First-principles data

At the rVV10 level, Sb4TeSe3I4 in P3m1 shows an atomic volume of 34.7 Å3/atom. At the r2SCAN level, Y4Ir3Au intermetallic in P4/mmm (under 1.5 GPa) shows an atomic volume of 20.5 Å3/atom. According to HSE12s, MnNi5 in P-62m (remark: doubtful) has an atomic volume of 13.0 Å3/atom. At the MACE-MPA-0 (machine-learned potential) level, Ca4Ir2Rh2AlGa in C2 shows an atomic volume of 20.8 Å3/atom. According to HSE06, La3Si2C2 in I4/mmm has an atomic volume of 21.5 Å3/atom. According to HSE06, hexagonal strontium nickelate (ε_[1-100] = -1.5%, uniaxial) has an atomic volume of 11.8 Å3/atom. According to PBEsol, Y6As5S in C2/m has an atomic volume of 23.2 Å3/atom. At the GFN1-xTB (tight binding) level, GeSi7 in P-4m2 shows an atomic volume of 22.2 Å3/atom. According to HISS, FeCo3 intermetallic in P6_3/mmc has an atomic volume of 12.5 Å3/atom. At the r2SCAN level, the iron gold antimonide FeAuSb4 in P2/m (biaxially strained by -3% in the (001) plane) shows an atomic volume of 21.9 Å3/atom. In the lab, unstrained Pd3Ti (Pm-3m) shows a volume of 13.94 Å³/atom (diffraction). According to r2SCAN, L12 Pd3Ti in Pm-3m (biaxially strained by -1.2% in the (111) plane) has an atomic volume of 14.5 Å3/atom. At the PBEsol level, Ca2HfTiO6 in P4/mcc shows an atomic volume of 11.9 Å3/atom. At the r2SCAN level, Ru3Co3Ni intermetallic in I4mm (biaxially strained by -3% in the (001) plane) (remark: doubtful) shows an atomic volume of 12.0 Å3/atom. At the PET-OMAD-S (machine-learned potential) level, the hafnium zirconium phosphide Hf3ZrP4 in P3m1 shows an atomic volume of 17.7 Å3/atom. Experiment gives AgGaS2 (I-42d) a volume of 21.15 Å³/atom (diffraction). At the PBEsol level, AgGaS2 in R-3m shows an atomic volume of 20.1 Å3/atom. When unstrained ZnS (4-layer polytype, P63mc) is measured, the volume is 19.81 Å³/atom (diffraction). At the PBEsol level, 6H-zinc sulfide (ε_[11-20] = -1.5%, uniaxial) shows an atomic volume of 19.1 Å3/atom. At the PBEsol level, Ru4CoNi3 intermetallic in Imm2 (under 20 GPa) shows an atomic volume of 11.3 Å3/atom. According to PET-OMat-S (machine-learned potential), TaRbCs2S2Se2 in P2 has an atomic volume of 39.5 Å3/atom. At the PET-MAD-S 1.6 (machine-learned potential) level, PbGeSi in P-3m1 shows an atomic volume of 26.4 Å3/atom. At the r²SCAN+D3(BJ) level, the lanthanum tin bromide La2SnBr2 in R-3m (biaxially strained by +2% in the (0001) plane) shows an atomic volume of 36.5 Å3/atom. At the r2SCAN level, SrLaBiZrO6 in R3 shows an atomic volume of 16.0 Å3/atom. At the PET-OMat-S (machine-learned potential) level, the magnesium cobalt gallium carbide MgCo6GaC2 in Fm-3m (ε_[111] = +3%, uniaxial) shows an atomic volume of 10.7 Å3/atom. In experiments on C3H6N8 (P-1) at ambient pressure, the volume is 8.57 Å³/atom (150 K, diffraction). According to PET-OMat-S+D3(BJ) (machine-learned potential), C3H6N8 in P-1 (under 1 GPa) has an atomic volume of 8.2 Å3/atom. According to MACE-MPA-0 (machine-learned potential), the sodium calcium tantalum oxide NaCa4Ta3O12 in Im-3m has an atomic volume of 13.4 Å3/atom.